DFT results

With PET-OMat-S (machine-learned potential), we obtain for GaNi₆Ta (space group P4/mmm) a volume of 11.8 Å3/atom. Measurements on CuYSi (P63/mmc) at ambient pressure find a volume of 18.49 Å³/atom (diffraction). With PET-OMat-S (machine-learned potential), we obtain for CuYSi (space group P4/nmm) (at 6 gigapascals) a volume of 17.4 Å3/atom. Calculations on Li₂TeF₆ (space group P-31m) (P-31m ordering, 67% unlike pairs) with PBEsol yield a volume of 11.7 Å3/atom. With MACE-MPA-0+D3(BJ) (machine-learned potential), we obtain for C₆H₁₁NO₂ (space group Pna2₁) (at 6 gigapascals) a volume of 7.1 Å3/atom. Experimentally, YPo (Fm-3m) has a volume of 30.53 Å³/atom (diffraction). Calculations on YPo (space group P6₃/mmc) with r2SCAN yield a volume of 32.0 Å3/atom. With PBEsol, we obtain for Rh6SnPb (space group Cm) a volume of 15.2 Å3/atom. Calculations on ordered SnSSe₀.₅Te₀.₅ (space group P2₁/m) with PET-OMat-S (machine-learned potential) (remark: doubtful: it relaxed to a cell whose proportions differ from the given one's by over 8%) yield a volume of 31.3 Å3/atom. When unstrained Nb2O5 (C2/m) is measured, the volume is 14.64 Å³/atom (diffraction). With r2SCAN, we obtain for R-Nb2O5 (space group C2/m) (+1.2% uniaxial strain along [001]) a volume of 14.1 Å3/atom. Calculations on Hf3ZrSb2As2 (space group P-3m1) with PET-OMAD-S (machine-learned potential) yield a volume of 21.3 Å3/atom. Calculations on CdN₃ (space group P2₁/c) (at 12 gigapascals) with PET-OMat-S+D3(BJ) (machine-learned potential) yield a volume of 12.2 Å3/atom. With r2SCAN+D3(BJ), we obtain for nitrogen (space group P6₃/mmc) ((0001) plane strained biaxially by -1%) (remark: doubtful: two programs disagree under rev-vdW-DF2) a volume of 19.8 Å3/atom. Calculations on Au₂W (space group P6/mmm) with r2SCAN yield a volume of 16.7 Å3/atom. Calculations on ordered Mg₀.₅Cd₀.₂₅Zn₀.₂₅Se (space group I-42m) with LDA yield a volume of 25.3 Å3/atom. Experimentally, unstrained NbSn2 (Fddd) has a volume of 22.12 Å³/atom (diffraction). With PET-OMat-S (machine-learned potential), we obtain for NbSn2 (space group Fddd) (+1.6% biaxial strain in the (001) plane) a volume of 23.3 Å3/atom. Calculations on BaCaTa2O6 (space group P4/mmm) with mBEEF yield a volume of 13.2 Å3/atom. Measurements on unstrained HfN (Fm-3m) find a volume of 11.53 Å³/atom (diffraction). With r2SCAN+rVV10, we obtain for hafnium nitride (space group P6₃/mmc) (uniaxial [0001] strain of -0.75%) a volume of 11.5 Å3/atom.